Crystal & Symmetry & Method & Remark & ω_max(Γ) [cm^-1] & experiment \\
\hline
FeCo7 & P-6m2 & PBEsol & without LO-TO splitting & 296 & - \\
IrLaZn & Pnma, no. 62 & PBEsol & without LO-TO splitting & 179 & - \\
FeLiNbSn & F4̄3m, no. 216 & PBEsol & without LO-TO splitting & 462 & - \\
K2NaNbO4 & I-4 & SevenNet-l3i5 (machine-learned potential) & without LO-TO splitting & 787 & - \\
ordered Zr₀.₆Ti₀.₄N & Immm, no. 71 & PET-MAD-S 1.6 (machine-learned potential) & without LO-TO splitting & 536 & - \\
Fe₇Mn & I4/mmm, no. 139 & MEAM (force field) & without LO-TO splitting & 280 & - \\
Co₃Sn₄ & R3̄m, no. 166 & PET-OMat-S (machine-learned potential) & without LO-TO splitting & 202 & - \\
Mg₂O₇Ta₂ & P1̄, no. 2 & PBEsol & without LO-TO splitting & 860 & - \\
BaRhPtIn2 & P4/nmm & PET-OMat-S (machine-learned potential) & without LO-TO splitting & 184 & - \\
V3WCr & C2/m & PET-OMat-S (machine-learned potential) & without LO-TO splitting & 289 & - \\
ScTiP & P4/nmm & PBEsol & without LO-TO splitting & 369 & - \\
WPt3Cu2 & P4/mmm & PET-OMAD-S (machine-learned potential) & without LO-TO splitting & 223 & - \\
Co₅NbTi₄ & P4/mmm, no. 123 & r2SCAN & doubtful; without LO-TO splitting & 329 & - \\
NaIrS2 & P-3m1 & PET-MAD-S 1.6+D3(BJ) (machine-learned potential) & without LO-TO splitting & 340 & - \\
BaMoO₄ (barium molybdate(VI)) & P2₁/m, no. 11 & PBEsol & without LO-TO splitting & 905 & BaMoO4 (I41/a): highest zone-centre phonon 892 cm⁻¹ (spontaneous Raman) \\
OPdSc₃ & I4/mcm, no. 140 & PBEsol & without LO-TO splitting & 429 & - \\
Fe5Co3PtNi & P4mm & PBEsol & without LO-TO splitting & 279 & - \\
BiSe₄Tl₅ & C2/m, no. 12 & PBEsol & without LO-TO splitting & 147 & - \\
AuPd₂Y₂ & P4/mbm, no. 127 & PET-OMAD-S (machine-learned potential) & without LO-TO splitting & 198 & - \\
Co₂GaGe₂ & P3̄m1, no. 164 & MACE-MPA-0 (machine-learned potential) & without LO-TO splitting & 260 & - \\
Cu2ZnSiO4 & C2/m & SevenNet-0+D3(BJ) (machine-learned potential) & without LO-TO splitting & 774 & - \\
CS₅Y₅ & C2/m, no. 12 & SevenNet-0 (machine-learned potential) & without LO-TO splitting & 371 & - \\
NiSc₆Zn₅ & Cmmm, no. 65 & PBEsol & without LO-TO splitting & 253 & - \\
AgAu₆Ba₂Zn & C2/m, no. 12 & MACE-MPA-0 (machine-learned potential) & doubtful; without LO-TO splitting & 234 & - \\
Mg₃RuSc₄ & P4/mmm, no. 123 & PBEsol & without LO-TO splitting & 298 & - \\
Sr2Rh3Sb4 & Fmmm & MACE-MPA-0 (machine-learned potential) & without LO-TO splitting & 191 & - \\
Ti5Co & P63/mmc & SevenNet-l3i5 (machine-learned potential) & without LO-TO splitting & 258 & - \\
As₂AuHf₆ & P6̄2m, no. 189 & PBEsol & without LO-TO splitting & 213 & - \\
F₆NiRh & P312, no. 149 & MACE-MPA-0 (machine-learned potential) & without LO-TO splitting & 544 & - \\
CCaFe & P4/nmm, no. 129 & PBEsol & without LO-TO splitting & 607 & - \\
NbO₄Zr & I4₁md, no. 109 & SevenNet-0 (machine-learned potential) & without LO-TO splitting & 576 & - \\
MgRuIrGe & F-43m & SevenNet-l3i5 (machine-learned potential) & without LO-TO splitting & 266 & - \\